{"compound": "Ti4NbGa3", "space_group": "I4/mmm", "method": "hybrid DFT (HSE06)", "remark": "doubtful: it includes the strain energy of another functional's geometry", "energy of formation [eV/atom]": -0.44}
{"compound": "BaSnO3", "space_group": "Pm-3m", "system": "at 12 GPa", "method": "DFT (PBEsol)", "bulk modulus [GPa]": 207, "experiment": "BaSnO3 (Pm-3m) at ambient pressure: bulk modulus = 145.8 GPa (polycrystal, 95% dense, ultrasonic pulse-echo)"}
{"compound": "CuHg2GaTe4", "space_group": "No. 121", "method": "DFT (r2SCAN)", "energy of formation [eV/atom]": -0.26}
{"compound": "orthorhombic SiS2", "method": "HSE06+D3", "theoretical smallest direct gap [eV]": 4.502}
{"compound": "CaRh3Ge2", "space_group": "P6/mmm", "method": "DFT (LDA)", "energy of formation [eV/atom]": -0.75}
{"compound": "VNi2Al", "space_group": "P4/mmm", "system": "+2% biaxial strain in the (001) plane", "method": "MS-PBEl", "density of states within about 0.2 eV of the Fermi level [states/eV per atom]": 0.931, "mean Fermi velocity [10⁵ m/s]": 3.227, "energy relative to the unstrained cell [meV/atom]": 3.419, "mean in-plane stress, positive in tension [GPa]": 2.467}
{"compound": "Cd3Hg2ZnTe6", "space_group": "No. 156", "system": "biaxially strained by +0.8% in the (0001) plane", "method": "hybrid DFT (HSE06)", "theoretical smallest direct gap [eV]": 0.746, "energy relative to the unstrained cell [meV/atom]": 0.878, "mean in-plane stress, positive in tension [GPa]": 0.598}
{"compound": "TaP", "space_group": "No. 109", "system": "ε_[001] = -2%, uniaxial", "method": "DFT (r2SCAN)", "lattice constant a [Å]": 3.338, "lattice constant c [Å]": 11.19, "density [g/cm³]": 11.29, "mean distance to the nearest neighbour [Å]": 2.512, "shortest distance from Ta to its first shell of neighbours [Å]": 2.512, "longest distance from Ta to its first shell of neighbours [Å]": 2.533, "experiment": "unstrained TaP (I41md): density = 11.1 g/cm³; unstrained TaP (body-centred tetragonal, non-centrosymmetric, I41md): a = 3.32, c = 11.34 Å (single crystal, 300 K, x-ray diffraction)"}
{"compound": "Ba2CdPBi", "space_group": "No. 36", "method": "MACE-MPA-0+D3(BJ) (machine-learned potential)", "remark": "without LO-TO splitting", "top optical phonon [cm-1]": 221}
{"compound": "Ba2PdSe", "space_group": "No. 166", "method": "r2SCAN+rVV10", "mean electron mass [m_e]": 0.31}
{"compound": "delafossite CuAlO2", "space_group": "No. 166", "system": "ε_[0001] = +2%, uniaxial", "method": "DFT (PBEsol)", "remark": "doubtful: two programs disagree under PBEsol", "hole mass (harmonic mean over directions) [m_e]": 1.768, "experiment": "unstrained CuAlO2 (delafossite 3R, R-3m): hole mass = 0.6 m_e (single crystal, in the basal plane, 300 K, ARPES)"}
{"compound": "Co2PdCu2", "space_group": "No. 12", "method": "PET-OMat-S (machine-learned potential)", "bulk modulus [GPa]": 164}
{"compound": "YRu", "space_group": "No. 221", "system": "ε_[111] = -2.25%, uniaxial", "method": "DFT (r2SCAN)", "density of states within about 0.2 eV of the Fermi level [states/eV per atom]": 0.659, "mean Fermi velocity [10⁵ m/s]": 6.905, "energy relative to the unstrained cell [meV/atom]": 2.825, "uniaxial stress, positive in tension [GPa]": -2.304}
{"compound": "Ag2InGaO4", "space_group": "No. 164", "method": "hybrid DFT (HSE06)", "energy of formation [eV/atom]": -1.17}
{"compound": "TaW2SiMo2", "space_group": "I4/mmm", "method": "DFT (LDA)", "volume [Å³/atom]": 15.0}
{"compound": "Hg4STe3", "space_group": "No. 215", "method": "hybrid DFT (HSE06)", "theoretical band gap [eV]": 0.00}
{"compound": "PbCdSTe", "space_group": "No. 160", "method": "DFT (LDA)", "volume [Å³/atom]": 32.8}
{"compound": "InFeTa2O8", "space_group": "No. 8", "method": "hybrid DFT (HSE06)", "energy of formation [eV/atom]": -2.45}
{"compound": "SnPbSe2", "system": "sheet", "method": "HSE06@PBE", "remark": "doubtful", "electron affinity [eV]": 3.92}
{"compound": "MoIrCo5Al", "space_group": "Amm2", "method": "MACE-MPA-0 (machine-learned potential)", "remark": "without LO-TO splitting", "top optical phonon [cm-1]": 319}
{"compound": "La2Ni4RhB4", "space_group": "No. 69", "method": "MACE-MPA-0 (machine-learned potential)", "remark": "doubtful: it relaxed to a cell whose proportions differ from the given one's by over 8%", "lowest optical phonon at the zone centre (negative if imaginary) [cm⁻¹]": 85.12}
{"compound": "Ni2AgIn2", "space_group": "No. 156", "method": "hybrid DFT (HSE06)", "elastic constant C33 [GPa]": 174.8, "elastic constant C44 [GPa]": 30.99, "Poisson's ratio (Hill average)": 0.354, "longitudinal speed of sound in a polycrystal [km/s]": 4.110, "transverse speed of sound in a polycrystal [km/s]": 1.955, "elastic Debye temperature [K]": 254.3}
{"compound": "LuHBrI", "space_group": "No. 164", "system": "P-3m1 ordering, 25% unlike pairs", "method": "vdW-DF", "remark": "doubtful: it includes the strain energy of another functional's geometry", "energy of formation [eV/atom]": -1.53}
{"compound": "CaAu4P2", "space_group": "No. 65", "method": "MS2", "density of states within about 0.2 eV of the Fermi level [states/eV per atom]": 0.207}
{"compound": "Mn3FePd4", "space_group": "No. 10", "system": "biaxially strained by -1% in the (001) plane", "method": "PET-OMat-S (machine-learned potential)", "volume [Å³/atom]": 14.5}
{"compound": "MgGeP2", "space_group": "I-42d", "system": "+1% biaxial strain in the (001) plane", "method": "DFT (r2SCAN)", "volume [Å³/atom]": 22.1}
{"compound": "Ge3PbC4", "space_group": "Pm", "method": "DFT (r2SCAN)", "density of states within about 0.2 eV of the Fermi level [states/eV per atom]": 0.257}
{"compound": "InC12", "system": "nanosheet", "method": "DFT (PBEsol)", "remark": "doubtful", "work function [eV]": 3.57}
{"compound": "Sc2GeO4", "space_group": "No. 227", "system": "at 12 GPa", "method": "DFT (r2SCAN)", "volume [Å³/atom]": 12.2}
{"compound": "SrMoO3", "space_group": "No. 74", "system": "ε_[001] = -0.75%, uniaxial", "method": "PBEsol+DMFT", "theoretical band gap [eV]": 0.00}
{"compound": "C2Si3", "space_group": "No. 74", "system": "at 3 GPa", "method": "hybrid DFT (HSE06)", "theoretical band gap [eV]": 0.00}
{"compound": "Si4H8N2S2", "space_group": "No. 15", "method": "rVV10", "hole mass (harmonic mean over directions) [m_e]": 4.711}